{"compound": "Pb4GeSe3Te2", "space_group": "R-3m", "method": "GFN1-xTB (tight binding)", "V/N [Å3/atom]": 26.0}
{"compound": "CSe2", "space_group": "P42/mnm", "system": "started as P42/mnm", "method": "r2SCAN+rVV10", "V/N [Å3/atom]": 29.8}
{"compound": "krypton", "space_group": "Fm-3m, cubic", "method": "rVV10", "V/N [Å3/atom]": 42.4}
{"compound": "RaSnF6", "space_group": "R-3, rhombohedral", "method": "r2SCANh", "V/N [Å3/atom]": 15.3}
{"compound": "HfZr2SiO8", "space_group": "Pmmn", "method": "r2SCAN meta-GGA", "V/N [Å3/atom]": 11.4}
{"compound": "RbRuO2", "space_group": "C2/c, monoclinic", "system": "at 1.5 GPa", "method": "r2SCAN meta-GGA", "V/N [Å3/atom]": 19.0}
{"compound": "Mg2Cu", "space_group": "P-3m1", "method": "PET-OMat-S (machine-learned potential)", "V/N [Å3/atom]": 18.5, "lab value": "Mg2Cu (Fddd): volume 18.22 Å³/atom (diffraction)"}
{"compound": "LaGd5IrSe2", "space_group": "Amm2, orthorhombic", "method": "DFT (PBEsol)", "V/N [Å3/atom]": 24.5}
{"compound": "La6Bi3PSe2", "space_group": "C2/m", "method": "r2SCAN meta-GGA", "V/N [Å3/atom]": 32.4}
{"compound": "ZrMo3", "space_group": "Fm-3m, cubic", "method": "SCAN", "V/N [Å3/atom]": 16.7}
{"compound": "Zn5HgSe3Te3", "space_group": "P3m1, trigonal", "system": "at 1.5 GPa", "method": "Stillinger-Weber (force field)", "V/N [Å3/atom]": 25.8}
{"compound": "Pb5ZnSe3Te3", "space_group": "P3m1, trigonal", "method": "MACE-MPA-0 (machine-learned potential)", "V/N [Å3/atom]": 31.5}
{"compound": "WTiO4", "space_group": "I41md, tetragonal", "system": "+2.4% biaxial strain in the (001) plane", "method": "PET-MAD-S 1.6 (machine-learned potential)", "V/N [Å3/atom]": 11.2}
{"compound": "chalcopyrite silver gallium sulfide", "space_group": "I-42d, tetragonal", "system": "+1% uniaxial strain along [100]", "method": "r2SCAN meta-GGA", "V/N [Å3/atom]": 21.5, "lab value": "unstrained AgGaS2 (I-42d): volume 21.30 Å³/atom (diffraction)"}
{"compound": "Ni12AlBi3", "space_group": "P4/mmm, tetragonal", "method": "r2SCAN meta-GGA", "V/N [Å3/atom]": 12.9}
{"compound": "1T-NbS2", "space_group": "P-3m1", "method": "DFT-LDA", "V/N [Å3/atom]": 17.6}
{"compound": "OCl2", "space_group": "I41/amd", "system": "at 1 GPa", "method": "PET-OMAD-S+D3(BJ) (machine-learned potential)", "V/N [Å3/atom]": 18.1}
{"compound": "Bi2GeN2O2", "space_group": "P-3m1, trigonal", "method": "DFT (PBEsol)", "V/N [Å3/atom]": 17.1}
{"compound": "CsMg2Pb2As3", "space_group": "Pmmm, orthorhombic", "method": "DFT (PBEsol)", "V/N [Å3/atom]": 30.4}
{"compound": "Co2NiAgAl4", "space_group": "Pmm2", "method": "DFT (PBEsol)", "V/N [Å3/atom]": 12.5}
{"compound": "CaLaIrZn", "space_group": "Amm2", "system": "-1.5% uniaxial strain along [001]", "method": "HSEsol+SOC", "V/N [Å3/atom]": 24.0}
{"compound": "TiPd2", "space_group": "I4/mmm, tetragonal", "system": "at 15 GPa", "method": "OFR2", "V/N [Å3/atom]": 14.0}
{"compound": "α-Sr2CrO4", "space_group": "I4/mmm, tetragonal", "system": "spins up-up-down", "method": "r2SCAN meta-GGA", "V/N [Å3/atom]": 12.9, "lab value": "Sr2CrO4 (Pna21): volume 14.80 Å³/atom (diffraction)"}
{"compound": "Pb3SnS2Se2", "space_group": "Pmm2, orthorhombic", "system": "+1% uniaxial strain along [100]", "method": "HSE06 hybrid DFT", "V/N [Å3/atom]": 27.7}
{"compound": "AgAlTe2", "space_group": "I-42d", "system": "-1.5% biaxial strain in the (100) plane", "method": "PET-MAD-S 1.6+D3(BJ) (machine-learned potential)", "V/N [Å3/atom]": 29.8, "lab value": "unstrained AgAlTe2 (I-42d): volume 29.31 Å³/atom (diffraction)"}
{"compound": "LuGe3", "space_group": "Cmcm, orthorhombic", "method": "r2SCAN+SOC", "V/N [Å3/atom]": 19.6}
{"compound": "ordered AlAs0.75Sb0.25", "space_group": "R3m, rhombohedral", "method": "HSE06 hybrid DFT", "V/N [Å3/atom]": 24.4}
{"compound": "ordered Mg0.5Hg0.5Te", "space_group": "Pmn21, orthorhombic", "system": "+1.5% uniaxial strain along [010]", "method": "HSE06 hybrid DFT", "V/N [Å3/atom]": 34.7}
{"compound": "CePtPO", "space_group": "P4/nmm, tetragonal", "method": "r2SCAN meta-GGA", "V/N [Å3/atom]": 16.4}
{"compound": "RuAsSe", "space_group": "P21, monoclinic", "system": "+3% biaxial strain in the (001) plane", "method": "PET-OMAD-S (machine-learned potential)", "V/N [Å3/atom]": 18.1}
{"compound": "La2Pd4Pt2In", "space_group": "C2/m, monoclinic", "method": "r2SCAN meta-GGA", "V/N [Å3/atom]": 20.0}
{"compound": "Mo2WMn6Si3", "space_group": "C2/m, monoclinic", "method": "HSE06 hybrid DFT", "V/N [Å3/atom]": 11.7}